Simulation summary

Pb2O3 in P2_1/c, #14
functional: HSE06
V/N: 16 Å^3/atom
lab value: volume = 15.28 Å³/atom (diffraction)

TaAsTe in Immm, #71
functional: r2SCAN
a-axis lattice constant: 3.660 angstrom
cell parameter along the b axis: 5.389 angstrom
c-axis lattice parameter: 12.90 angstrom
crystal density: 10.01 g/cm³
average nearest-neighbor distance ⟨dNN⟩: 2.766 angstrom
shortest interatomic contact: 2.681 angstrom

Mg2AgGaS4 in I-42m, (100) surface, 8.5 Å film
functional: TASK
calculated band gap: 2.9 eV

Mg2Cd2HgTe5 in Imm2, (100) surface, 4.6 Å film
functional: r2SCAN
ionization potential (IP): 5.8 eV

AlSr3O in Pm-3m, #221, chlorine at the oxygen position, substituted fraction x = 1/8
functional: TASK
average DOS within approximately ±0.4 eV of the Fermi level: 0.561 states/eV per atom

GaCuNiLa in R3m, #160, (11-20) facet, t_film = 4.2 Å
functional: MS-B86bl
remark: doubtful: it includes the strain energy of another functional's geometry
γ_surf: 1.2 J m⁻²

Ga2Ca2Sr in I4/mmm, #139, barium at the strontium position, substituted fraction x = 1/5
functional: r2SCAN
a-axis lattice constant: 4.931 angstrom
c-axis lattice parameter: 12.94 angstrom
average of the 16 shortest interatomic distances from the doping site: 3.907 angstrom
ΔV_atom/V_atom: 1.194 %

AlGaIn3AsSb4 in Pm, #6
functional: PBEsol
mixing enthalpy with respect to R3m In4AlAsSb4 and R3m Ga4AlAsSb4: 12.27 meV/atom

Sc3Y4 in I4/mmm, #139
functional: PET-OMAD-S (machine-learned potential)
lowest optical-branch frequency at the BZ center (negative for an imaginary mode): 50.57 cm-1

BaCaMgAu2 in I-4m2, Zn substituting for Mg, 1 in 5
functional: r2SCAN+SOC
average DOS within approximately ±0.4 eV of the Fermi level: 0.570 states/eV per atom

Ga2Cu2LaMg in C2/m, #12, neutral interstitial helium, 24-atom simulation cell, with respect to the elemental phases
functional: PBEsol
remark: doubtful: it relaxed to a cell whose proportions differ from the given one's by over 8%
defect formation energy: 1.1 eV

W4Hf5 in I4/mmm, #139
functional: PET-MAD-S 1.6 (machine-learned potential)
V/N: 19 Å^3/atom

Cd3Zn2Se4Te in Imm2, neutral Cd vacancy (next to 2 Se and 2 Te), 30-atom cell
functional: r2SCAN
calculated max. energy gap near EF: 0.973 eV
calculated E_LUMO − E_HOMO: 0.973 eV

Ni8Ca in I4/mmm, #139, neutral nickel vacancy (next to 1 Ca and 11 Ni), supercell size: 27 atoms
functional: PBEsol
average DOS within approximately ±0.4 eV of the Fermi level: 1.607 states/eV per atom
spin polarisation in the vicinity of the Fermi level: -52.98 %
net μ_spin per cell: 10.7 Bohr magnetons
largest local spin magnetic moment μ_spin: 0.583 Bohr magnetons

CoLaSrH6 in F-43m, #216
functional: PBEsol
a-axis lattice constant: 7.270 angstrom
crystal density: 5.038 g/cm³
average nearest-neighbor distance ⟨dNN⟩: 1.832 angstrom
shortest interatomic contact: 1.619 angstrom

PtIr3 in C2/m, #12, nickel at the platinum position, substituted fraction x = 1/9
functional: HSE06
average DOS within approximately ±0.4 eV of the Fermi level: 0.814 states/eV per atom